Compound & Symmetry & System & lab value & Method & Remark & Result \\
\hline
ordered Sc$_{0.25}$Ga$_{0.5}$Al$_{0.25}$N & P3m1, no. 156 & - & - & r2SCAN & - & effective mass of electrons 0.24 m_0 \\
TaTiPb$_2$O$_6$ & P4/mmm, no. 123 & - & - & SevenNet-0 (machine-learned potential) & - & elastic stiffness c44 53.98 GPa \\
ordered W$_{0.25}$Mo$_{0.75}$Te$_2$ & Imm2, no. 44 & under 6 GPa pressure & - & rev-vdW-DF2 & - & volume 22.9 Å^3/atom \\
Ni2P & P-62m & - & band gap = 0 eV (metallic, no gap) & WC & - & calculated E$_g$ 0.00 eV \\
NiCuCa$_2$O$_6$ & P4/mmm, no. 123 & - & - & PBEsol & doubtful & maximum site-projected spin moment 0.272 μ_B \\
WPb$_2$O$_5$ & Pnma, no. 62 & - & - & PET-OMat-S (machine-learned potential) & - & lowest optical-branch frequency at the BZ center (negative for an imaginary mode) -95.56 cm-1 \\
TiSrO$_3$ & Pm-3m, no. 221 & under 20 GPa pressure & TiSrO3 (Pm-3m) at ambient pressure: volume = 11.91 Å³/atom (diffraction) & rigid-ion Morse (force field) & - & volume 11.0 Å^3/atom \\
Cd$_6$SSe$_5$ & Cm, no. 8 & - & - & r2SCAN & - & volume 28.3 Å^3/atom \\
AlSc$_6$YN$_8$ & Pmm2, no. 25 & - & - & MACE-MPA-0 (machine-learned potential) & - & enthalpy of formation -1.76 eV/atom \\
ordered Sn$_{0.25}$Si$_{0.75}$O$_2$ & C2/m, no. 12 & under biaxial strain of +0.5% in the (100) plane & - & WC & - & hole conductivity effective mass (directional harmonic mean) 1.343 m_0; ΔE vs. the undeformed cell 0.616 meV per atom; avg. in-plane stress (+ = tension) 2.266 GPa \\
TiTaN$_2$ & P-6, no. 174 & - & - & PBEsol & - & mass density 9.912 g/cm³; average nearest-neighbour interatomic distance 2.042 angstrom; lattice parameter along the a axis 5.109 angstrom; c-axis lattice parameter 5.711 angstrom; average distance from the Ti site to its first coordination shell 2.095 angstrom \\
NiMgCl$_4$ & - & 2D form & - & HSE06 & - & calculated E$_g$ 4.42 eV \\
ordered In$_{0.5}$Ga$_{0.5}$S$_{0.75}$Se$_{0.25}$ & P3m1, no. 156 & - & - & PBE+D3(BJ) & - & enthalpy of formation -0.58 eV/atom \\
ScLuLa$_2$O$_6$ & Pm, no. 6 & lattice parameters set to La$_2$LuYO$_6$ values & - & HSE03 & - & calculated smallest valence-to-conduction band gap at the same k-point 5.306 eV \\
CoTiSi & P-62m, no. 189 & - & - & PBE & - & volume 13.0 Å^3/atom \\
La8Mn4O17 & C2 & - & - & r2SCAN & - & maximum site-projected spin moment 4.370 μ_B \\
In5AlP4As2 & Cm & - & - & PBE & doubtful: it includes the strain energy of another functional's geometry & enthalpy of formation -0.29 eV/atom \\
CrZn3As2Cl2 & Cmm2 & +6.75% shear strain between [010] and [001] & - & PBEsol & - & average nearest-neighbour interatomic distance 2.426 angstrom; smallest first-neighbour distance of chromium 2.438 angstrom; d$_{max}$ from Cr to its first coordination shell 2.824 angstrom \\
Ba2ZrSnO6 & P4/mmm & +1% biaxial strain in the (001) plane, other dimensions held & unstrained BaZr0.5Sn0.5O3 (alloy, Pm-3m): band gap = 4.2 eV (UV-vis diffuse reflectance at room temperature) & PBEsol & - & calculated E$_g$ 2.08 eV \\
BiLi$_6$KO$_6$ & R-3m, no. 166 & +1% strain applied along the [1-100] axis & - & PBEsol & - & hole conductivity effective mass (directional harmonic mean) 1.702 m_0 \\
GdN & Fm-3m, no. 225 & - & - & MACE-MPA-0 (machine-learned potential) & without LO-TO splitting & ω$_{max}$(Γ) 134 cm-1 \\
Sn$_3$TaSe$_8$ & P2/m, no. 10 & - & - & r2SCAN+D3(BJ) & - & density of states within about 0.4 eV of the Fermi energy 0.177 states/eV per atom \\
VTi$_3$C$_2$N$_2$ & R-3m, no. 166 & -0.8% strain applied along the [0001] axis & - & PBE & - & volume 9.5 Å^3/atom \\
InScYN$_3$ & P3m1, no. 156 & - & - & PBEsol & - & G$_{Hill}$ 106.1 GPa; polycrystalline Young's modulus (Hill) 267.3 GPa; elastic stiffness c11 355.4 GPa; elastic stiffness c12 112.8 GPa; elastic stiffness c13 97.79 GPa \\
ScZnTlC2 & P-4m2 & at 5 GPa & - & PBE & - & lattice parameter along the a axis 3.841 angstrom; c-axis lattice parameter 5.439 angstrom; mass density 7.010 g/cm³; average nearest-neighbour interatomic distance 2.265 angstrom; smallest first-neighbour distance of scandium 2.198 angstrom; d$_{max}$ from Sc to its first coordination shell 2.198 angstrom \\
FeScBi$_2$O$_6$ & R3, no. 146 & - & - & PET-OMat-S (machine-learned potential) & without LO-TO splitting & ω$_{max}$(Γ) 633 cm-1 \\
15R-SiC & - & - & formation enthalpy = -65.6 kJ/mol (15R, 298 K) & PBE+D4 & - & enthalpy of formation -0.33 eV/atom \\
low-cristobalite AlPO4 & C2221 & - & AlPO4 (phase not stated): optical gap = 8.1 eV & PBEsol & - & calculated E$_g$ 5.64 eV \\
RbAgI2 & P-3m1 & - & - & PBE & - & volume 38.8 Å^3/atom \\
ordered Ba$_{0.5}$Sr$_{0.5}$Zr$_{0.5}$Ti$_{0.5}$O$_3$ & Pmm2, no. 25 & - & - & rigid-ion Morse (force field) & doubtful & volume 13.5 Å^3/atom \\
PbBa$_2$P$_2$ & Cmc2$_1$, no. 36 & - & - & r2SCAN+D3(BJ) & - & calculated E$_g$ 0.48 eV \\
SnSi$_2$O$_6$ & C2, no. 5 & under 3 GPa pressure & - & PBE & - & lattice parameter along the a axis 9.074 angstrom; b 4.785 angstrom; c-axis lattice parameter 5.651 angstrom; mass density 3.667 g/cm³; average nearest-neighbour interatomic distance 1.665 angstrom; smallest first-neighbour distance of silicon 1.623 angstrom \\